Compound, Symmetry, System, Method, Remark, Work function Φ [eV], expt.
ZrWC2, -, "(11-20) surface slab, roughly 9 angstroms thick, using the ordered phase's crystallographic axes, outermost tungsten atoms replaced by titanium", r2SCAN, -, 3.1, -
PbSi3C3Sn, R3m, "free-standing 2D crystal, 1-layer", r²SCAN+rVV10, doubtful, 4.8, -
WGeSi, -, "(001) surface slab, ~12 Å thick ({110} of the parent tetragonal lattice)", r2SCAN, -, 4.3, -
B33 HfNi, Cmcm, "(001) surface, 10.2 Å film", PBE, -, 4.0, -
TaC (tantalum carbide), -, "(001) surface slab, roughly 9 Å in thickness, outermost Ta sites occupied by Zr", PBE, -, 2.9, -
Zr (zirconium), -, "(111) surface slab, roughly 10 Å in thickness, outermost Zr sites occupied by Ti", PBEsol, -, 3.9, -
ScInNb2S4Se4, Cm, "free-standing 2D crystal, 1-layer", vdW-DF-cx, doubtful, 5.5, -
RuPdGeSi(1 0 0) surface, P2_1, t_film = 4.8 Å, r2SCAN, "doubtful: the cells may differ in a second way, such as a distortion that only some of them made, so their differences needn't come from the stated change", 4.5, -
LaCoSi, -, "(100) surface slab, roughly 8 angstroms thick, using the ordered phase's crystallographic axes, outermost silicon atoms replaced by arsenic", r2SCAN, -, 2.7, -
TiTe2, Fd-3m, "(001) surface, 10.8 Å film", PBEsol, -, 5.0, "TiTe2 (1T-CdI2 type, P-3m1): work function 5.5 eV ((001) face, very-low-energy electron diffraction)"
TaWS4, -, "Cl substituting for S (next to 1 Ta and 2 W) in a sheet, 6.25% Cl", PBE, doubtful, 5.7, -
RuCoAl2, Fm-3m, "(110) surface, 8.2 Å film", LDA, -, 5.0, -